Calculations on γ′-Ni3Ti with LDA (remark: without LO-TO splitting) yield a highest zone-center phonon of 289 cm-1.
Calculations on triclinic SnCoCl5F (space group P1, #1) (under an applied pressure of 1 GPa) with PET-OMat-S (machine-learned potential) (remark: without LO-TO splitting) yield a highest zone-center phonon of 382 cm-1.
Calculations on In3AlAs4 (space group Pmm2) with LDA (remark: without LO-TO splitting) yield a highest zone-center phonon of 347 cm-1.
With HSE06, we obtain for LaInF4 (space group C2/c) (remark: without LO-TO splitting) a highest zone-center phonon of 493 cm-1.
With r²SCAN, we obtain for tetragonal ZnTi4 (space group I4/mmm, #139) (remark: without LO-TO splitting) a highest zone-center phonon of 250 cm-1.
Calculations on hexagonal Al2SrAs2 (space group P63/mmc, #194) with PBEsol (remark: without LO-TO splitting) yield a highest zone-center phonon of 413 cm-1.
Calculations on monoclinic Al2WTa (space group Pm, #6) with PBEsol (remark: without LO-TO splitting) yield a highest zone-center phonon of 368 cm-1.
Calculations on tetragonal Al2Co3W (space group P4/mmm, #123) (ε_biax = +1.5% in the (001) plane) with HSE06 (remark: without LO-TO splitting) yield a highest zone-center phonon of 423 cm-1.
With SevenNet-l3i5 (machine-learned potential), we obtain for rhombohedral CuAgCl6 (space group R-3, #148) (remark: doubtful: it relaxed to a cell whose proportions differ from the given one's by over 8%; without LO-TO splitting) a highest zone-center phonon of 263 cm-1.
With PET-OMAD-S (machine-learned potential), we obtain for rhombohedral B2AsSb (space group R3m, #160) (remark: without LO-TO splitting) a highest zone-center phonon of 670 cm-1.
With rVV10, we obtain for orthorhombic carbon dioxide (space group Pnma, #62) (under an applied pressure of 2 GPa) (remark: without LO-TO splitting) a highest zone-center phonon of 2330 cm-1. Measurements on CO2 (alpha-CO2 (cubic), Pa-3) find a highest zone-centre phonon of 2344 cm⁻¹ (film, 65 K, infrared transmission spectroscopy).
With r²SCAN, we obtain for Ga4PAs2Sb (space group I-4) (-3% uniaxial strain along [110], other dimensions held) (remark: without LO-TO splitting) a highest zone-center phonon of 357 cm-1.
With r²SCAN, we obtain for beta-tin (space group I41/amd, #141) (uniaxial strain ε = +0.5% along [001]) (remark: without LO-TO splitting) a highest zone-center phonon of 127 cm-1. In the lab, unstrained Sn (β-Sn, I41/amd) shows a highest zone-centre phonon of 132.5 cm⁻¹ (Γ5 mode, neutron scattering).
Calculations on tetragonal In4PN2Sb (space group P-4m2, #115) with LDA (remark: without LO-TO splitting) yield a highest zone-center phonon of 459 cm-1.
Calculations on MgHg2Zn3Te6 (space group P3m1) (-1.2% uniaxial strain along [0001]) with PBEsol (remark: without LO-TO splitting) yield a highest zone-center phonon of 276 cm-1.
Calculations on orthorhombic AlGa2As3 (space group Cmc21, #36) with r²SCAN (remark: without LO-TO splitting) yield a highest zone-center phonon of 355 cm-1.
Calculations on rhombohedral In2NSb (space group R3m, #160) with r²SCAN (remark: without LO-TO splitting) yield a highest zone-center phonon of 569 cm-1.
Calculations on BeZn3S4 (space group I-42m) with PBEsol (remark: without LO-TO splitting) yield a highest zone-center phonon of 535 cm-1.
Calculations on tetragonal barium antimonate (space group P4/mmm, #123) (ε_biax = -1% in the (001) plane) with PBEsol (remark: without LO-TO splitting) yield a highest zone-center phonon of 872 cm-1.
Calculations on SrLaAl2Si2 (space group P-3m1) with PBEsol (remark: without LO-TO splitting) yield a highest zone-center phonon of 438 cm-1.
With PET-MAD-S 1.6 (machine-learned potential), we obtain for orthorhombic Al7Ru (space group Cmmm, #65) (remark: without LO-TO splitting) a highest zone-center phonon of 361 cm-1.
With MACE-MPA-0 (machine-learned potential), we obtain for RbK2LuBr6 (space group R3) (remark: without LO-TO splitting) a highest zone-center phonon of 155 cm-1.
Calculations on orthorhombic Cu2GeSSe2 (space group Cmc21, #36) (+2.4% equibiaxial strain in (010), other strain components zero) with PBEsol (remark: without LO-TO splitting) yield a highest zone-center phonon of 300 cm-1.
Calculations on orthorhombic AuPtCa2 (space group Amm2, #38) with r²SCAN (remark: without LO-TO splitting) yield a highest zone-center phonon of 206 cm-1.
With LDA, we obtain for CsSbCl6 (space group R-3) (remark: without LO-TO splitting) a highest zone-center phonon of 317 cm-1.
With r²SCAN, we obtain for tetragonal TiAg2BeSe4 (space group I-42m, #121) (remark: without LO-TO splitting) a highest zone-center phonon of 417 cm-1.
Calculations on In2GaP3 (space group P3m1) (-2.25% biaxial strain in the (0001) plane) with PBEsol (remark: without LO-TO splitting) yield a highest zone-center phonon of 366 cm-1.
With r²SCAN, we obtain for monoclinic Nb6C5 (space group C2/m, #12) (remark: without LO-TO splitting) a highest zone-center phonon of 696 cm-1.
With PET-OMat-S (machine-learned potential), we obtain for tetragonal GaZn2YMg (space group I-4m2, #119) (remark: without LO-TO splitting) a highest zone-center phonon of 265 cm-1.
With PBEsol, we obtain for tetragonal CuZn2 (space group P4/nmm, #129) (ε_biax = -2.4% in the (001) plane) (remark: without LO-TO splitting) a highest zone-center phonon of 226 cm-1.
With PET-MAD-S 1.6+D3(BJ) (machine-learned potential), we obtain for rhombohedral ordered InSe0.75S0.25 (space group R3m, #160) (remark: without LO-TO splitting) a highest zone-center phonon of 276 cm-1.
With PET-OMat-S (machine-learned potential), we obtain for VCoSi (space group F-43m) (remark: without LO-TO splitting) a highest zone-center phonon of 356 cm-1.